Calculated properties

According to PBEsol, MgRh2 (P63/mmc) has a volume per atom of 15.5 A^3/atom.
According to r2SCAN, ordered IrAl₀.₅Ga₀.₅O₄ (Imm2) has a volume per atom of 10.0 A^3/atom.
According to PBEsol, BaH₂TeO₂F₄ (Pmn2₁) has a volume per atom of 13.3 A^3/atom.
At the PET-OMat-S (machine-learned potential) level, Fe₂Co₃Ni₂ (R3m) shows a volume per atom of 11.1 A^3/atom.
At the r2SCAN+SOC level, Ba₅Ca (P6̄2m) shows a volume per atom of 61.4 A^3/atom.
According to HSE06, Y2CoIr2Rh (C2/m) has a volume per atom of 16.8 A^3/atom.
According to HSE06, AuCu₄Mg₃Zn (Fmm2) has a volume per atom of 15.2 A^3/atom.
According to PBEsol, CrCo₅ (Cm) (remark: doubtful) has a volume per atom of 10.3 A^3/atom.
At the PET-MAD-S 1.6 (machine-learned potential) level, K3AgF4 (P63/mmc) shows a volume per atom of 17.6 A^3/atom.
According to PBEsol, AuAg (P6̄m2) has a volume per atom of 16.8 A^3/atom.
According to HSE06, ordered Zr₀.₂₅Ti₀.₇₅PtPd₂ (I4/mmm) has a volume per atom of 15.0 A^3/atom.
At the PBEsol level, Cs2LiCrBr6 (P-3m1) shows a volume per atom of 30.5 A^3/atom.
According to r2SCAN, V₄Mo (R3̄m) has a volume per atom of 13.7 A^3/atom.
At the PBEsol level, ZrSc₃Co₈Al₄ (Pm3̄m) shows a volume per atom of 13.0 A^3/atom.
According to PET-OMat-S (machine-learned potential), Fe4As4Te3Se (P1) has a volume per atom of 17.7 A^3/atom.
According to r2SCAN, WTi₂VC₄ (R3m) has a volume per atom of 9.9 A^3/atom.
According to MACE-MPA-0+D3(BJ) (machine-learned potential), YNbN₂O (Ima2) has a volume per atom of 12.6 A^3/atom.
According to r2SCAN+rVV10, La₆Ag₂Zn (P3̄m1) has a volume per atom of 29.8 A^3/atom.
According to PBEsol, ordered Sc₂Hf₀.₅Ti₁.₅Ir₃ (Cm) has a volume per atom of 17.5 A^3/atom.
According to PBEsol, ordered MgSe₀.₁₂₅Te₀.₈₇₅ (Pmm2) has a volume per atom of 32.4 A^3/atom.
At the HSE06 level, indium oxide (R3̄) shows a volume per atom of 13.4 A^3/atom. As measured, In2O3 (R-3c) has a volume of 12.61 Å³/atom (diffraction).
According to r2SCAN, VCr₈ (I4/mmm) has a volume per atom of 11.5 A^3/atom.
At the LDA level, Pu₂BiSb (P4/mmm) shows a volume per atom of 29.3 A^3/atom.
At the PET-OMAD-S (machine-learned potential) level, La₆InPb₂ (P6̄2m) shows a volume per atom of 32.9 A^3/atom.
According to WC, niobium monoselenide (P6̄m2) has a volume per atom of 17.9 A^3/atom.
According to r2SCAN, B₄P₃Sb (I4̄2m) has a volume per atom of 13.0 A^3/atom.
According to PBEsol, SrZn₂AlGe (C2) has a volume per atom of 19.7 A^3/atom.
At the r2SCAN level, Al₃Ga₃PAs₂Sb₃ (Cm) shows a volume per atom of 25.5 A^3/atom.
According to r2SCAN, Ba7PbSi4O16 (Pm) has a volume per atom of 15.8 A^3/atom.
At the HSE06 level, Ag2Zn2AlGaTe6 (P1) shows a volume per atom of 30.3 A^3/atom.
According to r2SCAN, Ir8Al (I4/mmm) has a volume per atom of 14.3 A^3/atom.
According to r2SCAN+D3(BJ)-ATM, ordered In₀.₆Al₀.₄As₀.₂Sb₀.₈ (I4̄m2) has a volume per atom of 30.9 A^3/atom.